Crystal, Symmetry, Case, Theory, Remark, Result, measured
O2SrTl2, "R-3m, rhombohedral", -, PET-OMAD-S+D3(BJ) (machine-learned potential), -, K_0 56 GPa, -
paraelectric Al2BaO4, -, -, LDA, without LO-TO splitting, highest optical phonon frequency at Γ 991 cm-1, -
Al2GaP3, "P3m1, trigonal", -, GGA-PBEsol, -, calculated min. direct gap 2.023 eV, -
SnTeSe, P1, -, LDA, -, average volume per atom 26.7 Å^3/atom, -
GeZr2, "I4/mcm, tetragonal", -, LDA, -, lowest Γ-point phonon frequency excluding acoustic modes (imaginary reported as negative) 130.7 cm-1, -
La2Ni, I4/mcm, -, PET-OMat-S (machine-learned potential), without LO-TO splitting, highest optical phonon frequency at Γ 101 cm-1, -
BGa2N2P, "Imm2, orthorhombic", -, GGA-PBEsol, without LO-TO splitting, highest optical phonon frequency at Γ 820 cm-1, -
AgCu2S4Sb, "I-42m, tetragonal", -, SevenNet-l3i5 (machine-learned potential), -, heat of formation -0.19 eV per atom, -
layered perovskite O4Sr2Ti, -, -, DD-r2SCANH, -, calculated band-gap energy 4.31 eV, "band gap 3.52 eV (powder, 295 K, diffuse reflectance)"
Br4Rb2Se, "I4/mmm, tetragonal", +2% biaxial strain in the (110) plane, GGA-PBEsol, -, static dielectric constant κ 7.2, -
LiCrBr4, I-4, -, AM05, -, average volume per atom 30.5 Å^3/atom, -
SnSe2O6, P21/c, -1.2% biaxial strain in the (100) plane, LDA, -, average volume per atom 13.9 Å^3/atom, -